Simulation summary

Compound  Symmetry  System  Functional  Remark  Highest Γ-point phonon frequency [cm^-1]  expt.
Ge2Bi2S5  No. 8  -  PET-MAD-S 1.6 (machine-learned potential)  without LO-TO splitting  280  -
ordered ZnSe0.25Te0.75  No. 99  -  DFT-LDA  without LO-TO splitting  237  -
Co2RuSi6  No. 164  -  SevenNet-0 (machine-learned potential)  without LO-TO splitting  369  -
ordered ZnS0.5Te0.5  No. 115  biaxial ε_∥ = -0.75%, (110) plane  PET-OMAD-S (machine-learned potential)  without LO-TO splitting  268  -
marcasite-type ruthenium ditelluride  -  ε = +3.6% along [100], all other strain components zero  PET-MAD-S 1.6 (machine-learned potential)  without LO-TO splitting  212  unstrained RuTe2 (Pa-3): highest zone-centre phonon = 247 cm⁻¹ (single crystal, 80 K, far-infrared reflectance peak)
In3Al2P2Sb3  Imm2  -  PET-OMat-S (machine-learned potential)  without LO-TO splitting  344  -
ordered KIn0.5Ga0.5Se2  No. 121  -  MACE-MPA-0 (machine-learned potential)  without LO-TO splitting  235  -
SnSi7  P-43m  +1% biaxial strain in the (001) plane  GGA-PBE  without LO-TO splitting  465  -
CdNi4Ce  No. 216  +1.5% strain applied along the [001] axis  GGA-PBE  without LO-TO splitting  280  -
Hf3Si3N8  No. 174  -  PET-OMat-S (machine-learned potential)  without LO-TO splitting  938  -
ScInO3  No. 221  -  SevenNet-l3i5 (machine-learned potential)  without LO-TO splitting  619  -
cubic magnesium hexafluorozirconate  -  at 5 GPa  GGA-PBE  without LO-TO splitting  687  -
thorium titanate  No. 15  +0.5% strain applied along the [010] axis  r2SCAN meta-GGA  without LO-TO splitting  733  unstrained ThTi2O6 (brannerite (monoclinic), C2/m): highest zone-centre phonon = 765 cm⁻¹ (ceramic, Raman spectroscopy)
Al8C3Ge3  No. 12  -  PET-OMat-S (machine-learned potential)  without LO-TO splitting  715  -
GaInNSb  No. 156  -  SevenNet-0 (machine-learned potential)  doubtful: it relaxed to a cell whose proportions differ from the given one's by over 8%; without LO-TO splitting  361  -
CsCl-type TlMg  -  biaxial ε_∥ = +0.75%, (001) plane  GGA-PBEsol  without LO-TO splitting  148  -
Ga5InAs6  No. 156  -  MACE-MPA-0+D3(BJ) (machine-learned potential)  without LO-TO splitting  259  -
ordered Sn0.5Ge0.5O2  No. 65  +2.4% strain applied along the [010] axis  rigid-ion Morse (force field)  without LO-TO splitting  894  -
scandium oxide  No. 160  -  GGA-PBE  without LO-TO splitting  601  Sc2O3 (Ia-3): highest zone-centre phonon = 669 cm⁻¹ (powder, Raman)
Cd2AgAu  No. 225  lattice parameters set to AuAgZn2 values  optB88-vdW  without LO-TO splitting  186  -
rutile GeO2  P42/mnm  -  rigid-ion Morse (force field)  without LO-TO splitting  975  highest zone-centre phonon = 873 cm⁻¹ (rutile-type, 300 K, micro-Raman spectroscopy)
C  Fd-3m  -0.5% biaxial strain in the (111) plane  GGA-PBEsol  without LO-TO splitting  1323  unstrained C (diamond, Fd-3m): highest zone-centre phonon = 1331 cm⁻¹ (Raman)
ordered AlTe0.25Se0.25S0.5  No. 156  -  MACE-MPA-0+D3(BJ) (machine-learned potential)  without LO-TO splitting  402  -
cubic zinc sulfide  -  under +3% shear between [110] and [001]  MACE-MPA-0 (machine-learned potential)  without LO-TO splitting  256  unstrained ZnS (F-43m): highest zone-centre phonon = 277.5 cm⁻¹ (16 K, Raman scattering)
cubic perovskite lead zirconate  -  -  PET-OMat-S (machine-learned potential)  without LO-TO splitting  517  -
CrAuO2  No. 166  -  SevenNet-l3i5 (machine-learned potential)  not the ground state; without LO-TO splitting  560  -
TiSTe  -  sheet, +2% in-plane biaxial strain  r2SCAN meta-GGA  without LO-TO splitting  338  -
SnSi4CGe4  R3m  -  PET-OMAD-S (machine-learned potential)  without LO-TO splitting  728  -
ordered GeZr0.5Ti0.5O3  No. 123  -  SevenNet-l3i5 (machine-learned potential)  without LO-TO splitting  791  -
Ti2AlCuO6  No. 146  -  GGA-PBEsol  without LO-TO splitting  708  -
SnZrS4  -  sheet, uniaxially strained in-plane by +1.5%, normal to a shortest lattice vector  PET-MAD-S 1.6+D3(BJ) (machine-learned potential)  without LO-TO splitting  351  -
Cr3Si-type V3As  -  biaxial ε_∥ = +1%, (110) plane  PET-OMat-S (machine-learned potential)  without LO-TO splitting  267  -